With PBE, we obtain for epsilon-iron monosilicide (space group P2₁3, #198) a theoretical band gap Eg of 0.17 eV. As measured, it has a band gap of 0.06 eV (B20 cubic chiral, single crystal, electrical resistivity).
Calculations on CdZnTe2 (space group P3m1) (+0.8% uniaxial strain along [1-100]) with bond-order (force field) yield a volume per atom of 30.8 Å³ per atom.
Calculations on CoNiIn₂ (space group P4/mmm, #123) ((100) plane strained biaxially by +2%) with r2SCAN yield a net magnetic moment μ of 0.32 μB/atom.
With PBEsol, we obtain for Ta₃VC₄ (space group C2/m, #12) (R-3m-ordered) a density of states within about 0.4 eV of the Fermi energy of 0.384 states/eV per atom and a total energy with respect to the P21/m-ordered phase of -1.920 meV/atom.
Calculations on Gd₄IrNi₆Si₆ (space group Im-3m, #229) with PBE+U yield a cell parameter a of 8.107 Å.
Calculations on Li₆O₂ClI (space group P4/mmm, #123) with r2SCAN yield a theoretical direct band gap of 5.014 eV.
With PBE, we obtain for NiPdSi (space group F-43m, #216) a lowest zone-centre optic mode frequency (negative when imaginary) of 204.8 cm⁻¹.
With PBEsol, we obtain for LuScO3 (space group R3m) a C44 of 68.63 GPa, a Poisson's ratio (Voigt–Reuss–Hill average) of 0.334, a longitudinal sound velocity vl (polycrystalline) of 6.058 km/s, an isotropic aggregate VS of 3.025 km/s and a Debye temperature from elastic wave velocities of 432.1 K.
Calculations on LuInO₃ (space group R-3, #148) with SevenNet-0 (machine-learned potential) yield a formation energy per atom of -2.64 eV per atom.
Calculations on rutile titania (space group P4₂/mnm, #136) with rigid-ion Morse (force field) (remark: without LO-TO splitting) yield a highest Γ-point phonon frequency of 883 cm⁻¹. Experimentally, it has a highest zone-centre phonon of 826 cm⁻¹ (rutile, Raman).
Calculations on ScInAlGaO₆ (space group R3, #146) ((0001) plane strained biaxially by -2.25%) with PET-OMat-S+D3(BJ) (machine-learned potential) yield a volume per atom of 10.4 Å³ per atom.
Calculations on PrMnCo₈Ge₂ (space group I4₁/amd, #141) with PBE yield a cell parameter a of 9.904 Å and a c-axis lattice parameter of 6.451 Å.
Calculations on ZrHf₃O₈ (space group Cmmm, #65) with PBE yield a CBM effective mass of 0.88 mₑ.
Calculations on Co₂PtGe (space group Fm-3m, #225) with PBE (remark: without LO-TO splitting) yield a highest Γ-point phonon frequency of 206 cm⁻¹.
Calculations on SnWO₅ (space group Cm, #8) ((001) plane strained biaxially by +1.5%) with r2SCAN yield a strain energy per atom of 4.091 meV/atom and a mean in-plane stress σ∥ (positive = tensile) of 3.590 GPa.
With PBE, we obtain for Y₄MgZnTe₈ (space group F-43m, #216) (P = 0.5 GPa) a volume per atom of 34.3 Å³ per atom.
With PET-OMat-S+D3(BJ) (machine-learned potential), we obtain for Al5P4As (space group Imm2) a formation energy per atom of -0.54 eV per atom.
With PBE+D3(BJ), we obtain for MoReSe₄ (space group P-6m2, #187) a calculated density of 8.559 g/cm³, a mean nearest-neighbor separation of 2.525 Å, a cell parameter a of 3.255 Å, a c-axis lattice parameter of 12.64 Å and an average distance from the Mo site to its 6 nearest neighbors of 2.524 Å.
Calculations on Sn2CGe (space group R3m) (+1% uniaxial strain along [1-100]) with MACE-MPA-0 (machine-learned potential) yield a strain energy per atom of 0.465 meV/atom and a uniaxial stress σ (positive in tension) of 0.677 GPa.
Calculations on K₂PdCl₄ (potassium tetrachloropalladate) (space group P4/mmm, #123) ((001) plane strained biaxially by +1.5%) with PET-OMAD-S+D3(BJ) (machine-learned potential) yield a lowest zone-centre optic mode frequency (negative when imaginary) of 89.94 cm⁻¹.
With LAK, we obtain for BaPbZr2O6 (space group Pmm2) (+1.6% uniaxial strain along [001], other dimensions held) (remark: doubtful) a reciprocal of the direction-averaged inverse hole effective mass of 1.820 mₑ.
With GLLB-SC, we obtain for Ga₅Al₃N₈ (space group Cm, #8) a theoretical direct band gap of 4.284 eV.
Calculations on HgAs₂O₆ (space group P-31m, #162) ((0001) biaxial strain, ε∥ = +2.25%, ε⊥ = 0) with HSE06@PBE yield a theoretical direct band gap of 2.830 eV.
With SevenNet-0 (machine-learned potential), we obtain for Fe2CoPdNi4 (space group Pmmm) a bulk modulus of 162 GPa.